Formula & Symmetry & System & Method & Remark & Result & experimental value \\
\hline
wurtzite AlP & P63mc & - & mBJ & - & computed band gap 2.70 eV & AlP (zincblende, F-43m): band gap = 2.52 eV (300 K, indirect) \\
AuCu3-type ScGa3 & - & - & PBEsol & - & density of states within about 0.2 eV of the Fermi level 0.411 states/eV per atom; shear modulus (Hill average) 44.18 GPa; Young's modulus (Hill average) 112.9 GPa; elastic constant C11 148.2 GPa; elastic constant C12 52.62 GPa; elastic constant C44 41.92 GPa & - \\
cubic zinc(II) selenide & - & pressure: 3 GPa & PBE & - & shear modulus (Hill average) 27.38 GPa; Young's modulus (Hill average) 72.74 GPa; elastic constant C11 92.92 GPa; elastic constant C12 59.61 GPa; elastic constant C44 38.19 GPa & ZnSe (F-43m) at ambient pressure: shear modulus = 29.1 GPa, Young's modulus = 70 GPa (polycrystal, CVD), C44 = 44.1 GPa (298 K); ZnSe (cubic ZnS structure, F-43m) at ambient pressure: C11 = 81 GPa, C12 = 48.8 GPa \\
BaH2 & Fm-3m & - & PET-OMAD-S (machine-learned potential) & - & shear modulus (Hill average) 19.41 GPa; Young's modulus (Hill average) 48.21 GPa; elastic constant C11 52.14 GPa; elastic constant C12 20.69 GPa; elastic constant C44 22.33 GPa; Poisson's ratio (Hill average) 0.242 & - \\
NbWC & Pmn21, no. 31 & - & PET-OMAD-S (machine-learned potential) & - & bulk modulus 263 GPa & - \\
HfNiGe & F-43m, no. 216 & - & SCAN & - & elastic constant C44 98.06 GPa; Poisson's ratio (Hill average) 0.255; longitudinal speed of sound in a polycrystal 5.250 km/s; transverse speed of sound in a polycrystal 3.012 km/s; elastic Debye temperature 394.4 K & - \\
zinc-blende silicon carbide & - & +2% [110] uniaxial strain, lateral dimensions fixed & rSCAN & - & hole mass (harmonic mean over directions) 0.463 m_e & unstrained SiC (3C, F-43m): hole mass = 0.45 m_e \\
GaAl2PAs2 & P3m1, no. 156 & - & PBEsol & without LO-TO splitting & top optical phonon 420 cm⁻¹ & - \\